In experiments on MnRuAs (P-62m) at ambient pressure, the saturation moment per atom is 1.32 μB (powder, saturation magnetization).
Task: estimate the DFT-PBEsol result for MnRuAs (P-62m) (external pressure of 3 GPa).
Answer: magnetic moment 1.30 μB per atom

Q: What does DFT-r2SCAN give for RbNaCuBr4 (I-4m2)?
A: The magnetic moment is 0.14 μB per atom.

Task: estimate the DFT-PBEsol result for SrMnO3 (C2221) (-1.5% biaxial strain in the (001) plane) (remark: not the ground state).
Answer: magnetic moment 0.60 μB per atom

Q: What does PBE+U give for PdFe3F8 (P1)?
A: The magnetic moment is 0.00 μB per atom.

Q: What does DFT-r2SCAN give for HfVAsP (Imm2)?
A: The magnetic moment is 0.24 μB per atom.

Q: What does DFT-PBE give for MnRhB2P2 (Pm)?
A: The magnetic moment is 0.34 μB per atom.

Q: What does PBE+U give for FeB2O4F (P1)?
A: The magnetic moment is 0.21 μB per atom.

Q: What does DFT-PBE give for LaMn4C (Amm2)?
A: The magnetic moment is 0.00 μB per atom.

Task: estimate the DFT-PBE result for FeBiCl (Pmn21).
Answer: magnetic moment 0.81 μB per atom

Q: What does DFT-r2SCAN give for Na2MnRhF7 (Imma)?
A: The magnetic moment is 0.00 μB per atom.

Task: estimate the PBE+U result for Na2Li4V2O7 (C2).
Answer: magnetic moment 0.00 μB per atom

Q: What does DFT-PBE give for MnFePtPd (P4mm) (remark: not the ground state)?
A: The magnetic moment is 1.03 μB per atom.

Q: What does PBE+U give for Cs2Cr4O9 (P42/m)?
A: The magnetic moment is 0.53 μB per atom.

Task: estimate the DFT-PBEsol result for WNb2VO8 (Pm) (-1.5% uniaxial strain along [100]) (remark: doubtful).
Answer: magnetic moment 0.14 μB per atom

Q: What does HSEsol give for Mn2OSe (P-4m2) (+2% biaxial strain parallel to (001))?
A: The magnetic moment is 0.00 μB per atom.

Q: What does SCAN give for CrTiCN (Cm)?
A: The magnetic moment is 0.00 μB per atom.